Calculated properties

G0W0 from r2SCAN run on NbMn₃O₈ (#1), start: r²SCAN finished: E_g (G0W0/r2SCAN) = 1.20 eV, spin-conserving E_g^dir (G0W0/r²SCAN) = 1.41 eV, splitting between majority- and minority-spin conduction band minima in r²SCAN-based G0W0 = 0.23 eV, energy separation between the spin-up and spin-down valence band maxima in single-shot GW starting from r2SCAN = 0.91 eV
G0W0 from r2SCAN run on MoBO₃ (#167), start: r²SCAN finished: E_g (G0W0/r2SCAN) = 3.27 eV, spin-conserving E_g^dir (G0W0/r²SCAN) = 3.42 eV, splitting between majority- and minority-spin conduction band minima in r²SCAN-based G0W0 = 0.00 eV, energy separation between the spin-up and spin-down valence band maxima in single-shot GW starting from r2SCAN = 0.00 eV
G0W0 from r2SCAN run on CrAl₃O₆ (#146), start: r²SCAN finished: E_g (G0W0/r2SCAN) = 5.53 eV, spin-conserving E_g^dir (G0W0/r²SCAN) = 5.53 eV, splitting between majority- and minority-spin conduction band minima in r²SCAN-based G0W0 = 0.00 eV, energy separation between the spin-up and spin-down valence band maxima in single-shot GW starting from r2SCAN = 0.00 eV
G0W0 from r2SCAN run on nickel(II) oxide (#225), start: r²SCAN finished: E_g (G0W0/r2SCAN) = 3.66 eV, spin-conserving E_g^dir (G0W0/r²SCAN) = 4.00 eV, splitting between majority- and minority-spin conduction band minima in r²SCAN-based G0W0 = 0.00 eV, energy separation between the spin-up and spin-down valence band maxima in single-shot GW starting from r2SCAN = 0.00 eV [experimental value: optical gap 3.8 eV (at an unstated temperature, by optical reflectance)]
G0W0 from r2SCAN run on Ga₃VSb₄ (#215), start: r²SCAN finished: E_g (G0W0/r2SCAN) = 0.89 eV, spin-conserving E_g^dir (G0W0/r²SCAN) = 1.00 eV, splitting between majority- and minority-spin conduction band minima in r²SCAN-based G0W0 = 0.00 eV, energy separation between the spin-up and spin-down valence band maxima in single-shot GW starting from r2SCAN = 0.00 eV